Calculated properties

formula & space group & case & theory & result & lab value \\
\hline
Al3Mg9Sr & C2/m, No. 12 & - & r²SCAN & density 2.19 g/cm³; energy above competing phases 20 meV/atom; cohesive energy 2.22 eV/atom; states at Fermi level 0.36 per eV per atom & - \\
ScCaH5 & C2/c, No. 15 & - & r²SCAN & magnetic moment 0.00 μB/atom & - \\
GeNbSe6 & C2/m, No. 12 & - & r2SCAN+rVV10 & density 5.72 g/cm³; energy above competing phases 112 meV/atom; cohesive energy 3.78 eV/atom; states at Fermi level 0.19 per eV per atom & - \\
SnTl3K3O8 & R-3m, No. 166 & - & HSE & calculated band gap 2.30 eV & - \\
InCuSeS & Cc, No. 9 & - & HSE & calculated least direct gap 1.08 eV; calculated band gap with spin-orbit coupling 1.05 eV; density 5.19 g/cm³; energy above competing phases 3 meV/atom & InCuSeS (alloy, I-42d): band gap 1.2 eV \\
Ga6Ba5O14 & Cmc2_1, No. 36 & - & r2SCANh & calculated least direct gap 4.47 eV; density 5.48 g/cm³; energy above competing phases 42 meV/atom & - \\
Ho5ZnIn4 & P4/mmm & (103) surface & r²SCAN & surface energy 1.15 J/m2 & - \\
Ni5Si2 & Cccm & (001) surface, no spin & r²SCAN & surface energy 2.14 J/m2 & - \\
SnPdNb2 & Immm, No. 71 & - & r²SCAN & calculated band gap 0.00 eV & - \\
ScNiBa2PO3 & P4/nmm, No. 129 & - & r²SCAN & share of the equilibrium shape on {001} 35.6 % & - \\
Tc2N & P63/mmc & (0001) surface & r²SCAN & surface energy 1.63 J/m2 & - \\
AgGe2As3 & Cc, No. 9 & - & r2SCAN+rVV10 & volume 23.6 Å³/atom & - \\